DFT results

CuHg2AlTe4 [Pmn21], -2% uniaxial strain along [100] by GW (G₀W₀@HSE06) -> calculated band gap 0.87 eV
SnPtY [F-43m, #216] by HSE -> calculated band gap 0.00 eV
Ta2WB6 [R-3m] by HSE -> calculated band gap 0.00 eV
Ga2In4Se5S [P3m1, #156], +2.4% axial strain along [1-100] at fixed cross-section by r2SCAN+D3(BJ) -> calculated band gap 0.68 eV
Ag3AsS3 [R3c, #161] by DFT-LDA -> calculated band gap 0.97 eV [expt.: band gap = 1.85 eV (proustite, powder, diffuse reflectance spectroscopy)]
AlCoPtMn [F-43m, #216] by HSE -> calculated band gap 0.00 eV
Au2V [Cmcm, #63], -4.5% axial strain along [100] at fixed cross-section by HSE (remark: doubtful) -> calculated band gap 0.00 eV
La4HF3Cl8 [Imm2, #44], at p = 1.5 GPa by HSE12 -> calculated band gap 5.86 eV
Co2RbSe2 [I4/mmm, #139] by PBEsol+DMFT -> calculated band gap 0.00 eV
Rh3Li2NaS6 [R-3, #148], -0.8% uniaxial deformation along [0001] by DSH -> calculated band gap 2.37 eV
GaZnRuIr [F-43m, #216], +1% (110) biaxial strain by r²SCAN -> calculated band gap 0.00 eV
In3NP2 [P3m1, #156], +1.6% biaxial (0001) strain at constant perpendicular cell length by HSE -> calculated band gap 0.00 eV
Au2Mo2O7 [P-1], on the lattice of Ag2Mo2O7 by r²SCAN -> calculated band gap 0.96 eV
InCaBr3 [R3m, #160] by QSGW -> calculated band gap 6.33 eV
Sc2LiNaS4 [P3m1, #156], at p = 16 GPa by r²SCAN -> calculated band gap 1.39 eV
FeLiI4 [P2/m, #10], antiferromagnetic order between adjacent (100) planes by HSE (remark: doubtful: a label or description may not fit the structure that was computed) -> calculated band gap 1.07 eV
V2ZnSe4 [C2/m, #12] by DFT-LDA -> calculated band gap 0.00 eV
TiNi4Zn2Ge [P4/mmm], P4/mmm order with 100% unlike pairs by TM -> calculated band gap 0.00 eV
C2H3As [Cmc2_1, #36] by vdW-DF2 -> calculated band gap 2.76 eV
SnAuAg [F-43m, #216] by M06-SX -> calculated band gap 0.00 eV
bcc Fe [Im-3m], -2.4% uniaxial strain along [111] by DFT-LDA -> calculated band gap 0.00 eV [expt.: unstrained Fe (Im-3m): band gap = 0 eV (a metal, no gap)]
Mg7CdS6Se2 [P3m1, #156] by MS0 -> calculated band gap 3.06 eV
Se [C222_1, #20] by GW (G₀W₀@PBE) -> calculated band gap 1.46 eV [expt.: Se (P3121): band gap = 1.74 eV]
FeTe [Cmcm], on the lattice of VTe by DFT-LDA -> calculated band gap 0.00 eV